Computed values

crystal	space group	case	experiment	functional	remark	result
ordered Ga0.5Al0.5N	P4/mmm, tetragonal	-	-	PBE0@PBE	-	calculated band gap 3.1 eV
CsVS2O6	Cc	-	-	PBE+U	-	net magnetic moment 0.2 μB per atom
2H-WSe2	P63/mmc	+1.5% biaxial strain in the (0001) plane	unstrained WSe2 (P63/mmc): volume = 20.15 Å³/atom (diffraction)	MACE-MPA-0+D3(BJ) (machine-learned potential)	-	volume 21 Å³ per atom
AlTaO4	Cmmm, orthorhombic	at 3 GPa	AlTaO4 (C2/m) at ambient pressure: volume = 11.73 Å³/atom (diffraction)	PET-OMAD-S (machine-learned potential)	-	volume 10 Å³ per atom
GeS	P63mc, hexagonal	at 2 GPa	-	DFT-PBEsol	doubtful	mean distance to the nearest neighbour 2.524 Å; shortest distance from Ge to another atom 2.524 Å
Ag2InSn	Cmmm, orthorhombic	+1% biaxial strain in the (010) plane	-	r2SCAN+rVV10	doubtful	density of states within about 0.2 eV of the Fermi level 0.292 states/eV per atom
Mn4Ni3Pd	Im-3m, cubic	-	-	AM05	doubtful: it includes the strain energy of another functional's geometry	formation energy 0.1 eV per atom
InPS4	I-4, tetragonal	+1% uniaxial strain along [100]	-	DFT (LDA)	doubtful	hole mass (harmonic mean over directions) 0.917 m_e
Li8TiO6	R-3, rhombohedral	-	-	MACE-MPA-0 (machine-learned potential)	-	volume 9 Å³ per atom
Al2B4N5P	Cm, monoclinic	-	-	r2SCAN+rVV10	-	volume 12 Å³ per atom
Ta2Cr3NbC6	Pmmm, orthorhombic	+1.5% uniaxial strain along [010]	-	DFT-PBEsol	-	volume 10 Å³ per atom
AlSb	-	2D form	-	DFT (LDA)	-	ionization potential 5.2 eV
AuCd	P-6m2, hexagonal	-	-	PW91	doubtful	mean Fermi velocity 12.24 10⁵ m/s
ordered ZnS0.5Se0.5	R3m, rhombohedral	-	-	SevenNet-0 (machine-learned potential)	-	volume 22 Å³ per atom
CaH4ZnO4	-	2D form, -0.5% biaxial strain in its plane	-	GLLB-SC	doubtful	hole mass (harmonic mean over directions) 1.548 m_e
tetragonal YPO4	-	-	optical gap = 8.55 eV (powder, 7 K, exciton peak in VUV luminescence excitation spectrum)	DFT-PBEsol	-	calculated band gap 6.0 eV
WZ GaAs	-	-	a = 3.989, c = 6.564 Å (powder); GaAs (zincblende, F-43m): density = 5.31 g/cm³ (300 K)	DFT-PBEsol	-	density 5.305 g/cm³; mean distance to the nearest neighbour 2.447 Å; lattice constant a 3.988 Å; lattice constant c 6.574 Å; mean distance from the As site to its 4 nearest neighbours 2.450 Å
Rb2PdC2	P-3m1, trigonal	-	-	DFT-PBEsol	-	mean electron effective mass 0.42 electron masses
fcc Pt	-	-1.2% biaxial strain in the (111) plane	-	PBE+SOC	-	density of states at the Fermi level 1.555 states/eV per atom; mean Fermi velocity 4.096 10⁵ m/s
ZnSiO3	Imm2, orthorhombic	started as Imm2	ZnSiO3 (amorphous): refractive index = 1.65 (at 589 nm)	DFT-r2SCAN	-	lowest optical phonon at the zone centre (negative if imaginary) 110.3 cm⁻¹; mean electronic relative permittivity 3.753; long-wavelength refractive index (mean over directions) 1.937
Er4EuRh6Sn18	F-43m, cubic	-	-	PBE+U	-	formation energy -0.5 eV per atom
InAs	P63mc, hexagonal	on the lattice of InSb	unstrained InAs (zinc blende, F-43m): band gap = 0.36 eV	r2SCANh	-	calculated smallest direct gap 0.244 eV
TiSSe	-	2D form	-	DFT-HSE06	doubtful: this k-mesh is coarse for a metal	work function 5.3 eV
Zn3InAlO6	R3m, rhombohedral	+1% biaxial strain in the (0001) plane, other dimensions held	-	DFT-r2SCAN	-	calculated smallest direct gap 1.816 eV